DFT results

Hf₅CN₄ (R-3m, No. 166), -2.4% biaxial strain in the (0001) plane | DFT-LDA | density of states within about 0.2 eV of the Fermi energy 0.266 states/eV per atom
PdAuSn₂ (P-3m1, No. 164), -0.75% uniaxial strain along [0001] | revPBE | density of states within about 0.2 eV of the Fermi energy 0.377 states/eV per atom | mean Fermi velocity ⟨vF⟩ 9.202 10⁵ m/s
NbWSe₄ (P-6m2, No. 187) | PBE+D3(BJ) | density of states within about 0.2 eV of the Fermi energy 0.459 states/eV per atom
bcc Ag | DFT-LDA | density of states within about 0.2 eV of the Fermi energy 0.279 states/eV per atom | mean Fermi velocity ⟨vF⟩ 13.78 10⁵ m/s
La₂HgPbSi₂ (Imm2, No. 44), +1.5% uniaxial strain along [100], other dimensions held | DFT (PBEsol) | density of states within about 0.2 eV of the Fermi energy 0.378 states/eV per atom | energy relative to the unstrained structure 1.879 meV/atom | uniaxial normal stress (compression negative) 1.558 GPa
Ta₂NbN₃ (Cm, No. 8), +2% biaxial strain in the (001) plane | revTPSS (remark: doubtful) | density of states within about 0.2 eV of the Fermi energy 0.045 states/eV per atom
ordered CdS₀.₂₅Se₀.₅Te₀.₂₅ (Pmm2, No. 25) | rev-vdW-DF2 | density of states within about 0.2 eV of the Fermi energy 0.197 states/eV per atom
Bi2Zn (I4/mmm) | DFT-LDA | density of states within about 0.2 eV of the Fermi energy 0.564 states/eV per atom
L10 NiFe (P4/mmm), started as Cmmm | PW91 | density of states within about 0.2 eV of the Fermi energy 0.636 states/eV per atom | mean Fermi velocity ⟨vF⟩ 4.677 10⁵ m/s | spin polarization around the Fermi energy -41.42 % | highest spin magnetic moment among all atomic sites 2.655 μB [measured: NiFe (alloy, Fm-3m): ordered moment 2.6 μB (for Fe, neutron diffuse scattering)]
TiMoIr₃Co₃ (P-4m2, No. 115) | PW91 | density of states within about 0.2 eV of the Fermi energy 0.656 states/eV per atom
TiFe (Pm-3m, No. 221) | DFT (PBEsol) | density of states within about 0.2 eV of the Fermi energy 0.291 states/eV per atom | mean Fermi velocity ⟨vF⟩ 4.695 10⁵ m/s
antiperovskite Sc₃InB, at 12 GPa | r2SCAN meta-GGA | density of states within about 0.2 eV of the Fermi energy 0.916 states/eV per atom
NiCu2Zn (P4/mmm), +3% uniaxial strain along [001], other dimensions held | DFT (PBE) | density of states within about 0.2 eV of the Fermi energy 0.313 states/eV per atom | energy relative to the unstrained structure 6.380 meV/atom | uniaxial normal stress (compression negative) 5.468 GPa
Pd3Mn (Pm-3m), on the lattice of Ni3Mn | DFT (PBE) | density of states within about 0.2 eV of the Fermi energy 0.962 states/eV per atom | spin polarization around the Fermi energy 41.49 % | highest spin magnetic moment among all atomic sites 3.268 μB [measured: unstrained Pd3Mn (I4/mmm): ordered moment 4 μB (powder, for Mn, neutron diffraction)]
NiZnSn8 (C222), +1.5% biaxial strain in the (100) plane, other dimensions held | r2SCAN meta-GGA | density of states within about 0.2 eV of the Fermi energy 0.470 states/eV per atom
ScTaGa₂ (Pmm2, No. 25) | r2SCAN meta-GGA | density of states within about 0.2 eV of the Fermi energy 0.631 states/eV per atom | mean Fermi velocity ⟨vF⟩ 3.404 10⁵ m/s
Co3Mn (Pm-3m), +1% biaxial strain in the (001) plane, other dimensions held | DFT (PBEsol) (remark: doubtful) | density of states within about 0.2 eV of the Fermi energy 1.979 states/eV per atom | mean Fermi velocity ⟨vF⟩ 2.115 10⁵ m/s | energy relative to the unstrained structure 3.928 meV/atom | average in-plane stress (tensile positive) 6.447 GPa
Cr₂SbTe (P-6m2, No. 187), -2.4% biaxial strain in the (0001) plane | r2SCAN meta-GGA | density of states within about 0.2 eV of the Fermi energy 0.300 states/eV per atom | mean Fermi velocity ⟨vF⟩ 4.300 10⁵ m/s | spin polarization around the Fermi energy 92.19 % | highest spin magnetic moment among all atomic sites 3.642 μB | energy relative to the unstrained structure 9.980 meV/atom | average in-plane stress (tensile positive) -3.026 GPa
NbSnSe₂Te₂ (P-6m2, No. 187), at 3 GPa | MS2 | density of states within about 0.2 eV of the Fermi energy 0.479 states/eV per atom
FeAl (Pm-3m, No. 221) | RPBE | density of states within about 0.2 eV of the Fermi energy 1.153 states/eV per atom | mean Fermi velocity ⟨vF⟩ 2.939 10⁵ m/s | spin polarization around the Fermi energy -78.16 % | highest spin magnetic moment among all atomic sites 0.770 μB [measured: ordered moment 0 μB (for Fe)]
AgNiPdSn (P3m1, No. 156) | DFT (PBE) (remark: doubtful) | density of states within about 0.2 eV of the Fermi energy 0.630 states/eV per atom
Ta2Nb2WC5 (R-3m), +2% biaxial strain in the (0001) plane | DFT (PBE) (remark: doubtful: the k-mesh, or the interpolation on it, may be too coarse) | density of states within about 0.2 eV of the Fermi energy 0.379 states/eV per atom
RbNb₂O₅ (Cmmm, No. 65), -1.5% biaxial strain in the (001) plane | rev-vdW-DF2 | density of states within about 0.2 eV of the Fermi energy 0.198 states/eV per atom | energy relative to the unstrained structure 8.122 meV/atom | average in-plane stress (tensile positive) -7.062 GPa
FeCoPdNi (Pmmm, No. 47), +2.4% shear strain between [001] and [100] | DFT (PBEsol) | density of states within about 0.2 eV of the Fermi energy 0.728 states/eV per atom | spin polarization around the Fermi energy -61.28 % | highest spin magnetic moment among all atomic sites 2.848 μB | energy relative to the unstrained structure 2.832 meV/atom | shearing stress (τ) 3.261 GPa